Computed values

At the MACE-MPA-0 (machine-learned potential) level, orthorhombic neodymium scandate in #62 shows an average volume per atom of 13.2 Å³/atom. Measurements on it find a volume of 12.91 Å³/atom (diffraction).
At the r²SCAN+rVV10 level, trigonal Co2La6Pd in #162 shows an enthalpy of formation of -0.10 eV/atom.